Simulation summary

With DFT (r2SCAN), we obtain for In$_3$GaNSb$_3$ (Pm) a D(E) averaged from about 0.2 eV below to about 0.2 eV above E$_F$ of 0.268 states/eV per atom.
With MS2, we obtain for AlTe (aluminum monotelluride) (P-3m1) a calculated smallest direct gap of 2.289 eV.
Calculations on Ti$_4$PtLi (P4/mmm) ((110) biaxial strain, ε = -1.6%) with SCAN+rVV10 yield a D(E) averaged from about 0.2 eV below to about 0.2 eV above E$_F$ of 0.539 states/eV per atom.
With DFT (PBEsol), we obtain for Ta$_2$WTi (Fm-3m) (remark: without LO-TO splitting) a highest Γ-point phonon frequency of 227 cm-1.
With hybrid DFT (HSE06), we obtain for Tl$_2$PBi (I-42d) (remark: doubtful: it includes the strain energy of another functional's geometry) an E$_{form}$ of 0.19 eV per atom.
Calculations on Cd4 S1 Se1 Te2 (No. 160) with DFT (LDA) yield an E$_{form}$ of -0.42 eV per atom.
With DFT (PBEsol), we obtain for In$_3$Ga$_3$Al$_2$As$_8$ (R3m) (remark: without LO-TO splitting) a highest Γ-point phonon frequency of 364 cm-1.
With DFT (r2SCAN), we obtain for BeHF (I2$_1$2$_1$2$_1$) a length of lattice vector b of 4.510 angstrom, a unit-cell edge length c of 6.799 angstrom, a D$_{calc}$ of 1.549 g cm⁻³, a mean nearest-neighbor separation of 1.474 angstrom, a shortest F–neighbor distance in the first coordination shell of 1.548 angstrom and a first-shell F bond distance (max.) of 1.548 angstrom.
With optB88-vdW, we obtain for Na2ScO6Cl (R-3) a calculated electronic band gap of 0.77 eV.
Calculations on monoclinic Cu$_2$SiS$_3$ with evGW0@r2SCAN yield a calculated smallest direct gap of 2.106 eV. Experiment gives it a band gap of 2.56 eV (powder).
Calculations on In$_2$AsSb (Pmm2) with DFT (PBEsol) yield a Hill shear modulus of 23.06 GPa, a modulus of elasticity (Hill average) of 59.64 GPa, an isotropic Poisson ratio (VRH) of 0.293, a Vickers hardness (empirical model) of 3.482 GPa, a longitudinal wave speed c$_L$ in a polycrystal of 3.736 km/s and a speed of sound (shear waves, polycrystal) of 2.021 km/s.
Calculations on Li$_2$AgBiS$_4$ (I-42m) with hybrid DFT (HSE06) yield a calculated smallest direct gap of 1.447 eV and a hole effective mass (harmonic mean over directions) of 0.707 m₀.
With hybrid DFT (HSE06), we obtain for CsRbTlInO4 (P2/m) (remark: doubtful: it includes the strain energy of another functional's geometry) a mixing enthalpy with respect to P2/m Rb$_2$TlInO$_4$ and P2/m Cs$_2$TlInO$_4$ of 1.057 meV/atom.
With DFT (LDA), we obtain for MgWSe4 (P2/c) a calculated electronic band gap of 0.00 eV.
Calculations on Au3AlGa2O6 (C2/m) with DFT (PBEsol) yield a Hill shear modulus of 64.14 GPa, a modulus of elasticity (Hill average) of 172.0 GPa, an isotropic Poisson ratio (VRH) of 0.341, a longitudinal wave speed c$_L$ in a polycrystal of 5.122 km/s and a speed of sound (shear waves, polycrystal) of 2.516 km/s.
Calculations on PbBrI (R-3m) ((0001) plane strained biaxially by +2%, remaining dimensions unchanged) with HSE06+D3 yield a calculated electronic band gap of 2.89 eV.
With PET-OMAD-S (machine-learned potential), we obtain for monoclinic AlNbO4 (C2/m) (remark: without LO-TO splitting) a highest Γ-point phonon frequency of 913 cm-1.
Calculations on Sc2CSb (P63/mmc) with hybrid DFT (HSE06) yield a D(E) averaged from about 0.2 eV below to about 0.2 eV above E$_F$ of 0.236 states/eV per atom, a Hill shear modulus of 60.34 GPa, a modulus of elasticity (Hill average) of 152.7 GPa, an elastic modulus C$_{11}$ of 189.5 GPa, an elastic modulus C$_{12}$ of 73.64 GPa and an elastic modulus C$_{13}$ of 62.74 GPa.
With hybrid DFT (HSE06), we obtain for Y$_3$IrCu$_2$Al$_3$ (P-62m) a D(E) averaged from about 0.2 eV below to about 0.2 eV above E$_F$ of 0.685 states/eV per atom.
Calculations on PdNiSn$_4$ (R-3m) with PET-OMat-S (machine-learned potential) (remark: without LO-TO splitting) yield a highest Γ-point phonon frequency of 144 cm-1.
With r2SCAN-L, we obtain for TiAu$_4$ (I4/m) (ε_[100] = +1.5%, uniaxial) a D(E) averaged from about 0.2 eV below to about 0.2 eV above E$_F$ of 0.720 states/eV per atom, an E$_{strain}$ of 0.814 meV/atom and a uniaxial stress σ (positive in tension) of 0.997 GPa.
With hybrid DFT (HSE06), we obtain for VMoIrAu (Pmmm) (remark: without LO-TO splitting) a highest Γ-point phonon frequency of 223 cm-1.
With DFT (PBEsol), we obtain for LuHfZr$_2$ (Cmmm) (fixed ScHfZr$_2$ cell) a D(E) averaged from about 0.2 eV below to about 0.2 eV above E$_F$ of 1.331 states/eV per atom, an average Fermi velocity of 4.128 10⁵ m/s, a ħω_p (directional average) of 5.740 eV and an orientationally averaged ρλ figure of merit of 6.995 10⁻¹⁶ Ω m².
Calculations on C$_2$ClNO (P-1) with DD-RSH-CAM yield a calculated smallest direct gap of 7.862 eV.